Computed values

a learned potential, at 300 K with vibrations, on a structure that the potential relaxed and DFT didn't gives rock salt nickel(II) oxide a finite-temperature volume V at 300 K (MLIP, vibrations included) of 9.14 A^3/atom. In experiments on it, the volume is 9.12 Å³/atom (diffraction).
a learned potential, at 300 K with vibrations, on a structure that the potential relaxed and DFT didn't predicts that MgNi2RuB2 (P6_222) has a finite-temperature volume V at 300 K (MLIP, vibrations included) of 10.75 A^3/atom.
a learned potential, at 300 K with vibrations, on a structure that the potential relaxed and DFT didn't gives ErCdGa3 (Imma) a finite-temperature volume V at 300 K (MLIP, vibrations included) of 19.54 A^3/atom.
a learned potential, at 300 K with vibrations, on a structure that the potential relaxed and DFT didn't gives skutterudite-type nickel triphosphide a finite-temperature volume V at 300 K (MLIP, vibrations included) of 14.85 A^3/atom. Measurements on it find a volume of 14.92 Å³/atom (diffraction).
a learned potential, at 300 K with vibrations, on a structure that the potential relaxed and DFT didn't gives MgRh5Zn2B2 (P4/mbm) a finite-temperature volume V at 300 K (MLIP, vibrations included) of 12.56 A^3/atom.
a learned potential, at 300 K with vibrations, on a structure that the potential relaxed and DFT didn't gives HfWAl (Imma) a finite-temperature volume V at 300 K (MLIP, vibrations included) of 17.70 A^3/atom.
a learned potential, at 300 K with vibrations, on a structure that the potential relaxed and DFT didn't predicts that K3BaBiTe (P-6m2) has a finite-temperature volume V at 300 K (MLIP, vibrations included) of 38.98 A^3/atom.
a learned potential, at 300 K with vibrations, on a structure that the potential relaxed and DFT didn't gives KMgAsO3 (P2_13) a finite-temperature volume V at 300 K (MLIP, vibrations included) of 15.22 A^3/atom.
a learned potential, at 300 K with vibrations, on a structure that the potential relaxed and DFT didn't predicts that TcCdB4 (Pbam) has a finite-temperature volume V at 300 K (MLIP, vibrations included) of 10.08 A^3/atom.
a learned potential, at 300 K with vibrations, on a structure that the potential relaxed and DFT didn't gives YGeB (I4_1md) a finite-temperature volume V at 300 K (MLIP, vibrations included) of 15.69 A^3/atom.
a learned potential, at 300 K with vibrations, on a structure that the potential relaxed and DFT didn't predicts that Li2Ti3CuBi3 (P6_3/mcm) has a finite-temperature volume V at 300 K (MLIP, vibrations included) of 19.44 A^3/atom.
a learned potential, at 300 K with vibrations, on a structure that the potential relaxed and DFT didn't predicts that Mo2ZnB2 (Pmmn) has a finite-temperature volume V at 300 K (MLIP, vibrations included) of 11.17 A^3/atom.
a learned potential, at 300 K with vibrations, on a structure that the potential relaxed and DFT didn't gives Zr5Sn3 (P63/mcm) a finite-temperature volume V at 300 K (MLIP, vibrations included) of 22.39 A^3/atom.
a learned potential, at 300 K with vibrations, on a structure that the potential relaxed and DFT didn't predicts that MgTcP (P4/nmm) has a finite-temperature volume V at 300 K (MLIP, vibrations included) of 16.17 A^3/atom.
a learned potential, at 300 K with vibrations, on a structure that the potential relaxed and DFT didn't gives Ba4Hg3 (I-43d) a finite-temperature volume V at 300 K (MLIP, vibrations included) of 39.99 A^3/atom.
a learned potential, at 300 K with vibrations, on a structure that the potential relaxed and DFT didn't gives Y2Os3Al7Si2 (Cmcm) a finite-temperature volume V at 300 K (MLIP, vibrations included) of 16.29 A^3/atom.